Computed values

Crystal & Space group & Case & Method & Remark & Computed bandgap energy [eV] & lab value \\
\hline
orthorhombic tantalum pentoxide (Ta₂O₅) & Cmmm & (110)-oriented surface, 11.0 Å thick film & DFT (PBEsol) & - & 2.38 & bulk Ta2O5 (phase not stated): band gap = 4.2 eV (300 K) \\
(112̄0) rhombohedral Zn₂PI surface & R3m & 8.1 Å thick film & DFT (PBE) & - & 1.99 & - \\
(010) orthorhombic molybdenum nickel boride surface & - & 6.7 Å thick film & r2SCAN meta-GGA & - & 0.00 & bulk Mo2NiB2 (Immm): band gap = 0 eV (metallic, no gap) \\
(0001) ilmenite-type magnesium metagermanate surface & - & 4.6 Å thick film & DFT-LDA & - & 3.21 & bulk MgGeO3 (Pbca): optical gap = 5.68 eV (polycrystal, 295 K, diffuse reflectance) \\
CeRuPO & P4/nmm & (100) surface, 4.0 Å film & DFT (PBE) & - & 0.00 & bulk CeRuPO (P4/nmm): band gap = 0 eV (a metal, no gap) \\
zincblende indium phosphide & F4̄3m & - & PBE0@PBE & - & 1.98 & band gap = 1.35 eV (300 K) \\
(112̄0) rhombohedral In₂GaAl₂P₅ surface & R3m & 4.0 Å thick film & revPBE+D3(BJ) & - & 2.16 & - \\
(100) monoclinic Li₃GaAl₂O₆ surface & C2/m & 4.3 Å thick film & PBE0@PBE & - & 4.66 & - \\
zinc-blende BP & F-43m & - & WC & - & 1.28 & band gap = 2.1 eV \\
HfVO4 & Pc & - & HSEsol & - & 2.37 & - \\
monoclinic yttrium niobate (YNbO₄) & P2₁ & (100)-oriented surface, 15.6 Å thick film & DFT (PBEsol) & - & 2.81 & bulk YNbO4 (monoclinic fergusonite, C2/c): band gap = 4.55 eV (powder, UV-vis diffuse reflectance) \\
orthorhombic antimony selenide (Sb₂Se₃) & Pnma & - & PBE+D4 & doubtful: the k-points may have missed a band edge, or a crossing of bands & 0.83 & band gap = 1.2 eV (300 K) \\
ferroelectric LiNbO3 & R3c & (11-20) surface, 7.8 Å film & HSE06@PBE & - & 4.92 & bulk LiNbO3 (R3c): optical gap = 3.7 eV (298 K) \\
magnesium (Mg) & - & slab cut parallel to the (101̄1) plane, thickness of about 11 Å, with substitution of the outermost Mg by Li & PBE+D3(BJ) & - & 0.00 & - \\
SrCaCd₂Br₈ & - & isolated sheet & HSE06 hybrid DFT & - & 4.49 & - \\
Ge₄SeS₃ & - & isolated sheet & HSE06 hybrid DFT & - & 2.08 & - \\